{"compound": "NaTi2Ni3Bi3", "space_group": "Imm2, orthorhombic", "method": "r2SCAN", "crystal density [g cm⁻³]": 8.95, "cohesive energy [eV per atom]": 3.78}
{"compound": "YNiSb", "space_group": "F-43m, cubic", "experimental value": "volume 20.96 Å³/atom (diffraction)", "method": "r²SCAN, at 300 K with vibrations", "equilibrium volume at 300 K (r2SCAN + phonons) [Å3/atom]": 21.37}
{"compound": "SrAl2Se4", "space_group": "Cccm", "method": "r2SCAN", "net magnetization [μ_B/atom]": 0.00}
{"compound": "Cs2PbClF3", "space_group": "I4mm", "method": "PBEsol", "crystal density [g cm⁻³]": 4.73}
{"compound": "Cs2YIO6", "space_group": "Fm-3m, cubic", "method": "HSE06", "net magnetization [μ_B/atom]": 0.00}
{"compound": "AgIn2SbBr6", "space_group": "Fm-3m, cubic", "method": "r²SCAN+rVV10", "net magnetization [μ_B/atom]": 0.00}
{"compound": "GaBrF", "space_group": "P21/c, monoclinic", "method": "r²SCAN+rVV10", "frequency of the highest optical mode at q = 0 neglecting LO–TO splitting [cm-1]": 537, "position of the strongest Raman peak between 120 and 400 cm⁻¹ [cm-1]": 130, "Raman scattering efficiency of the strongest peak in the 120–400 cm⁻¹ range [10⁻⁹ per cm and steradian]": 463.6, "total Raman dS/dΩ (non-LO modes, 120–400 cm⁻¹) [10⁻⁹ per cm and steradian]": 890.5, "integrated intensity of the strongest Raman peak between 120 and 400 cm⁻¹ relative to the whole spectrum [%]": 33}
{"compound": "LiSrAs", "space_group": "Pnma, orthorhombic", "method": "a fit to the RPA's screening (on r²SCAN's bands)", "inverse screening length [Å⁻¹]": 1.20}
{"compound": "V2Te4O13", "space_group": "P21/c, monoclinic", "method": "HSE06", "calculated direct band gap [eV]": 3.73}
{"compound": "In2IBr", "space_group": "Amm2", "method": "r²SCAN+rVV10", "formation energy per atom [eV per atom]": -0.62}
{"compound": "SrBr2F", "space_group": "I4/mmm, tetragonal", "method": "HSE06", "calculated E_g [eV]": 3.01}
{"compound": "OsSb2", "space_group": "Pnnm", "system": "temperature: 300", "method": "Boltzmann equation in PET-MAD, on a structure that the potential relaxed and DFT didn't", "ratio of coherences' conductivity κ_C to total lattice thermal conductivity at 300 K (Boltzmann equation, machine-learned force field) [%]": 0.0, "τ_4ph⁻¹/τ_tot⁻¹ for heat-carrying phonons at T = 300 K (machine-learned potential, Boltzmann equation) [%]": 8, "MLIP-BTE mean free path Λ_50 at 50% thermal conductivity accumulation at 300 K [nm]": 70.7}
{"compound": "CuI3", "space_group": "Cm", "method": "r²SCAN+rVV10", "calculated direct band gap [eV]": 0.83}
{"compound": "NaLi2AuS2", "space_group": "Ibam, orthorhombic", "method": "HSE06", "average volume per atom [Å3/atom]": 18.9}
{"compound": "CsPb2Ta3O10", "space_group": "P4/mmm, tetragonal", "method": "r2SCAN", "electron effective mass m* [m0]": 0.46}
{"compound": "LiSi5BO12", "space_group": "P21, monoclinic", "method": "r²SCAN+rVV10", "static k value": 4.1}
{"compound": "Si2O3F2", "space_group": "Cc", "method": "r²SCAN+rVV10", "average volume per atom [Å3/atom]": 13.6}
{"compound": "Sc4Pt3", "space_group": "P4/mmm", "method": "r2SCAN", "crystal density [g cm⁻³]": 9.21, "energy above the lowest-energy combination of other phases [meV per atom]": 93, "cohesive energy [eV per atom]": 5.85, "D(E_F) [per eV per atom]": 0.92}
{"compound": "RbNaSn2O3", "space_group": "R32, rhombohedral", "method": "HSE06", "average volume per atom [Å3/atom]": 21.3}
{"compound": "Zn2Sb3Br", "space_group": "C2/c, monoclinic", "method": "HSE06", "net magnetization [μ_B/atom]": 0.00}
{"compound": "Ti3Tc", "space_group": "Immm, orthorhombic", "method": "r2SCAN", "formation energy per atom [eV per atom]": -0.32}
{"compound": "Ac2NbO4N", "space_group": "Pnma, orthorhombic", "method": "r²SCAN+rVV10", "crystal density [g cm⁻³]": 7.55, "energy above the lowest-energy combination of other phases [meV per atom]": 12, "cohesive energy [eV per atom]": 6.94}
{"compound": "LiYSe2", "space_group": "P3m1, trigonal", "method": "r²SCAN+rVV10", "shear modulus μ [GPa]": 12.9, "Young's modulus of elasticity [GPa]": 35.1}
{"compound": "LiBaPbSn", "space_group": "Cmcm, orthorhombic", "method": "r2SCAN", "crystal density [g cm⁻³]": 6.39, "energy above the lowest-energy combination of other phases [meV per atom]": 2, "cohesive energy [eV per atom]": 3.04, "D(E_F) [per eV per atom]": 0.39}
{"compound": "SrGaH5", "space_group": "Pnma, orthorhombic", "method": "HSE06", "calculated E_g [eV]": 4.61}
{"compound": "dolomite-type SrSn(BO3)2", "method": "r2SCAN", "electron effective mass m* [m0]": 0.66}
{"compound": "Rb3PdF5", "space_group": "Pnma, orthorhombic", "method": "HSE06", "calculated E_g [eV]": 3.93}
{"compound": "ThSb2N", "space_group": "I4/mmm, tetragonal", "method": "r²SCAN+rVV10", "net magnetization [μ_B/atom]": 0.00}
{"compound": "Y2CH2", "space_group": "P-3m1, trigonal", "method": "HSE06+D3", "crystal density [g cm⁻³]": 4.76}
{"compound": "AcBi2O4Cl", "space_group": "P4/mmm, tetragonal", "method": "r2SCAN", "calculated direct band gap [eV]": 1.99}
{"compound": "TlPbAcCl6", "space_group": "Imm2", "method": "r2SCAN", "ε_inf": 3.66}
{"compound": "Sr2Ga2I", "space_group": "P63/mmc, hexagonal", "method": "r²SCAN+rVV10", "crystal density [g cm⁻³]": 4.85, "energy above the lowest-energy combination of other phases [meV per atom]": -64, "cohesive energy [eV per atom]": 3.32, "D(E_F) [per eV per atom]": 0.26}